Calculated properties

DFT-PBEsol gives a substitutional Ti impurity at the Nb site (Ti<sub>Nb</sub>) in VTaNbC<sub>3</sub> (vanadium tantalum niobium carbide) (space group P3m1) (sublattice concentration 1/4) (remark: doubtful: the cells may differ in a second way, such as a distortion that only some of them made, so their differences needn't come from the stated change) a DOS within ~0.4 eV of E<sub>F</sub> of 0.374 states/eV per atom. DFT (LDA) gives the B20 manganese monosilicide (001) surface (space group P2<sub>1</sub>3) (t<sub>film</sub> = 8.9 Å) a work function φ of 4.57 eV. DFT-PBEsol gives a (10-10) film of CaMg2 (about 11 Å thick, with Y for the outermost Ca) (remark: doubtful) a DOS within ~0.2 eV of E<sub>F</sub> of 0.906 states/eV per atom. In the lab, BN (P-6m2) shows an optical gap of 5.83 eV (film, 1 layer, UV-vis absorption). HSE06@PBE predicts that a nanosheet of boron nitride (space group P-6m2) (N = 2 layers) has a theoretical energy gap of 5.72 eV. DFT-PBE predicts that a neutral O-site vacancy (VO) in wurtzite magnesia (space group P6<sub>3</sub>mc) ((0001)-oriented, in-plane biaxial strain of +2.25%, supercell size 36 atoms) has a mean radial shift ⟨Δr⟩ of the defect's first neighbours (negative if inward) of 0.015 Å and a maximum change in position of a host atom of 0.099 Å. MACE-MPA-0+D3(BJ) (machine-learned potential) predicts that a substitutional As impurity at the P site (AsP) in palladium thiophosphate (space group P-3m1) (sublattice concentration 1/4) has an energy of substitution of 1.16 eV. DFT-PBEsol gives a nanosheet of Zr<sub>3</sub>Cl<sub>4</sub>F<sub>2</sub> a highest zone-center phonon frequency of the computed cell of 412.1 cm^-1. WC gives PbSi<sub>3</sub>C<sub>2</sub>Ge<sub>2</sub> (space group Cmm2) a DOS within ~0.4 eV of E<sub>F</sub> of 0.289 states/eV per atom.